DFT results

| Crystal | Symmetry | Case | measured | Method | Remark | Result |
|---|---|---|---|---|---|---|
| Sc4Pd2Ag | R-3m | (0001) surface, 14.8 Å film | - | r2SCAN+rVV10 | - | work function φ 2.82 eV |
| BiCa₂SbO₆ | #146 | Sn substituting for Bi (Sn(Bi)), 1 out of 4 | - | DD-PBE0 | - | calculated widest band gap in the vicinity of the Fermi level 1.572 eV; calculated highest occupied to lowest unoccupied eigenvalue gap 1.449 eV; total spin magnetic moment of the cell 1 Bohr magnetons; maximum site-projected spin moment 0.203 Bohr magnetons |
| GaInRb₂As₂O | #8 | - | - | MACE-MPA-0+D3(BJ) (machine-learned potential) | - | transverse acoustic velocity vT in polycrystalline form 1.887 km s⁻¹; Debye temperature (elastic) 213.3 K |
| WNbB | #63 | (001) facet, film thickness 4.7 Å | - | GGA-PBEsol | - | surface energy σ 3.93 J m-2 |
| Al₃Pd₄Hf | #166 | (11-20) facet, film thickness 6.6 Å | - | r²SCAN | - | ⟨dNN⟩ 2.628 Å; separation of the film's two opposite outermost atomic planes 4.633 Å; minimum interatomic distance 2.545 Å |
| Cu₇Co | #11 | (010) facet, film thickness 5.0 Å | - | HSE | doubtful: it includes the strain energy of another functional's geometry | surface energy σ 1.57 J m-2 |
| In₄NPAs₂ | #111 | Ge substituting for As (Ge(As)), 1 out of 8 | - | LDA | - | density of states within about 0.4 eV of the Fermi energy 0.193 states/eV per atom |
| Ni₅CoFe₆Mn₃ | #8 | - | - | r²SCAN | - | density of states within about 0.4 eV of the Fermi energy 0.772 states/eV per atom; spin polarization ratio near the Fermi energy -54.58 %; maximum site-projected spin moment 3.405 Bohr magnetons |
| NbTi | #123 | - | - | vdW-DF-cx | - | density of states within about 0.2 eV of the Fermi energy 1.513 states/eV per atom; Fermi-surface average of vF 4.072 10⁵ m/s |
| Nb₂AlC | #8 | - | Nb2AlC (P63/mmc): bulk modulus = 208 GPa (powder, synchrotron X-ray diffraction in diamond-anvil cell) | PET-OMAD-S (machine-learned potential) | - | bulk elastic modulus 162 GPa |
| BiNaF₆ | #148 | neutral missing F atom (v(F)), 32-atom simulation cell | - | r²SCAN | - | average outward displacement of the defect's nearest neighbors -0.133 Å; largest atomic shift in the host crystal 0.368 Å |
| NiSc₃C₄ | #71 | (100) facet, film thickness 3.4 Å | - | r2SCAN+rVV10 | - | surface energy σ 2.20 J m-2 |
| ScIn3S6 | R3 | As substituting for S (site 2 of 2), 1 in 18 | - | PET-OMat-S (machine-learned potential) | - | substitutional energy 1.98 eV |
| AlPS4 | C2/m | neutral P interstitial, 48-atom cell | - | r2SCAN+D3(BJ) | doubtful: the result may have an error that comes from the set-up or the analysis | maximum site-projected spin moment 0.246 Bohr magnetons |
| Ga₆Cu₃La₂ | #189 | (10-10) facet, film thickness 19.7 Å | - | r2SCAN+SOC | - | density of states within about 0.2 eV of the Fermi energy 0.562 states/eV per atom |
| Co₆FeMn₅ | #65 | (010) facet, film thickness 11.9 Å | - | HSE | - | density of states within about 0.2 eV of the Fermi energy 0.377 states/eV per atom; spin polarization ratio near the Fermi energy -48.97 %; maximum site-projected spin moment 3.885 Bohr magnetons |
| Rh₆Hf₂C | #225 | neutral H interstitial (Hᵢ), 36-atom simulation cell | - | r²SCAN | - | largest atomic shift in the host crystal 0.115 Å |
| Sr2Te3Se3 | Cm | - | - | PET-OMat-S (machine-learned potential) | - | heat of formation -0.92 eV/atom |
| TlLu₂F₇ | #65 | (100) facet, film thickness 3.4 Å | - | GGA-PBEsol | - | surface energy σ 0.48 J m-2 |
| PbTe | #63 | Bi substituting for Te (Bi(Te)), 1 out of 16 | - | r²SCAN | doubtful: it includes the strain energy of another functional's geometry | substitutional energy 1.46 eV |
| Cu₂AuLa | #160 | (11-20) facet, film thickness 4.3 Å | - | r²SCAN | - | density of states within about 0.2 eV of the Fermi energy 0.524 states/eV per atom |
| Hf3SiO8 | P-43m | neutral O vacancy (3-fold site), 48-atom cell | - | MN15-L | - | calculated widest band gap in the vicinity of the Fermi level 2.703 eV; calculated highest occupied to lowest unoccupied eigenvalue gap 2.186 eV |
| Ni₅Mg | #65 | - | - | SOGGA | - | density of states within about 0.2 eV of the Fermi energy 1.323 states/eV per atom; spin polarization ratio near the Fermi energy -63.50 %; maximum site-projected spin moment 0.435 Bohr magnetons |
| Ga₈Ni₆Mg | #148 | neutral Mg-on-Ga antisite (Mg(Ga)) (6-fold site), 30-atom simulation cell | - | HSE | - | density of states within about 0.4 eV of the Fermi energy 0.257 states/eV per atom |